Computed values

crystal; symmetry; case; method; remark; result; experimental value
AlBaMgZn; F-43m, No. 216; pressure: 1.5 GPa; WC; -; lowest optical phonon frequency at Γ (imaginary shown as negative) 110.5 1/cm; -
ordered Cs0.5Rb0.5Cd0.5Zn0.5F3; F-43m, No. 216; -; PET-MAD-S 1.6 (machine-learned potential); -; average volume per atom 15.8 Å³/atom; -
YNiHgGe2; I-4m2; +2.25% biaxial strain in the (001) plane, other dimensions held; MACE-MPA-0 (machine-learned potential); without LO-TO splitting; highest optical phonon frequency at Γ 215 1/cm; -
BaNa4P2; R-3m, No. 166; -; GGA-PBEsol; doubtful; "average high-frequency dielectric constant 8.492; long-wavelength refractive index n∞ averaged over polarisation directions 2.914"; -
ordered TlCd0.5Zn0.5F3; P4/mmm, No. 123; pressure: 6 GPa; GGA-PBEsol; -; "lowest optical phonon frequency at Γ (imaginary shown as negative) -57.63 1/cm; average high-frequency dielectric constant 3.515; long-wavelength refractive index n∞ averaged over polarisation directions 1.875; ne − no 0.004"; -
β-Ga2Se3; Cc, No. 9; -0.8% equibiaxial strain in (001); PET-OMAD-S+D3(BJ) (machine-learned potential); -; average volume per atom 22.7 Å³/atom; unstrained Ga2Se3 (Cc): volume 24.56 Å³/atom (diffraction)
ordered Rb0.5Cs0.5ZnAs0.5P0.5; C2/m, No. 12; -; HSE; -; "highest phonon frequency at q = 0 for the cell used in the calculation 315.5 1/cm; mixing enthalpy with respect to P-3m1 RbCsZn2P2 and P-3m1 RbCsZn2As2 1.886 meV atom⁻¹"; -
AgPtVW; Pmmm, No. 47; -; DFT-LDA; -; "density of states within about 0.2 eV of the Fermi energy 1.030 states/eV per atom; mean magnitude of the group velocity on the Fermi surface 3.265 10⁵ m/s"; -
In2Mg2Se3Te2; P-3m1, No. 164; -; PET-OMAD-S+D3(BJ) (machine-learned potential); -; average volume per atom 26.4 Å³/atom; -
AsB2P; P-4m2, No. 115; -0.75% equibiaxial strain in (100); r²SCAN; -; average volume per atom 12.5 Å³/atom; -
Be3HgS4; P-43m; -; GGA-PBEsol; -; "longitudinal sound speed in the polycrystalline material 5.607 km/s; polycrystalline shear wave velocity 3.003 km/s; Debye temperature from elastic wave velocities 390.7 K"; -
IrNb3; Pm-3n, No. 223; -0.5% equibiaxial strain in (001); r²SCAN; -; "density of states within about 0.2 eV of the Fermi energy 0.570 states/eV per atom; energy difference ΔE with respect to the unstrained lattice 1.380 meV atom⁻¹; ⟨σ∥⟩ (tension positive) -2.594 GPa"; -